First-principles data

Crystal; Symmetry; Functional; Atomic volume [Å3/atom]; lab value
ScTaN2; R-3m; DFT (r2SCAN); 10.8; -
Tl2Se5; C2/m; HSEsol; 27.0; -
Ca2PtIrO6; C2/m; DFT (r2SCAN); 11.4; -
AcHg6; P4/mmm; DFT (r2SCAN); 28.2; -
Cu2CdSnSeS3; Cm; r2SCANh; 21.9; -
Ga3O3N; R-3m; DFT-PBEsol; 10.3; -
diarsenic tritelluride; Pnma; r2SCAN+rVV10; 32.4; As2Te3 (C2/m): volume 28.25 Å³/atom (diffraction)
ordered Hf0.75Zr0.25O2; P2; DFT (r2SCAN); 12.3; -
NaMoN2; Pbca; DFT (r2SCAN); 14.9; -
NaReF6; P42/mcm; DFT (r2SCAN); 13.4; -
U2Rh12Si7; P-3; DFT (r2SCAN); 14.9; -
calcium dioxide; I4/mmm; r2SCAN+rVV10; 11.8; -
Fe3NiH; Pm-3m; DFT (r2SCAN); 9.6; -
TcIn; I4/mmm; revTPSS; 18.4; -
Bi2CdO4; I41/amd; hybrid DFT (HSE06); 18.1; volume 17.49 Å³/atom (293 K, diffraction)
SrSn3Se4; R-3m; r2SCAN+rVV10; 28.0; -
perite (PbBiO2Cl); -; DFT (r2SCAN); 19.7; volume 19.49 Å³/atom (diffraction)
W3Si4; I4/mmm; revTPSS; 13.6; -
BiCo2O6; P42/mnm; DFT (r2SCAN); 10.4; -
Mg3GaN; Pm-3m; DFT (r2SCAN); 15.4; -
Ca2Pt2Ag; Immm; DFT (r2SCAN); 21.5; -
V2O3F3; P1; r2SCAN+U; 12.5; -
Sc5Te5Se; C2/m; DFT (r2SCAN); 26.4; -
double perovskite Ca2InTaO6; -; DFT (r2SCAN); 12.5; -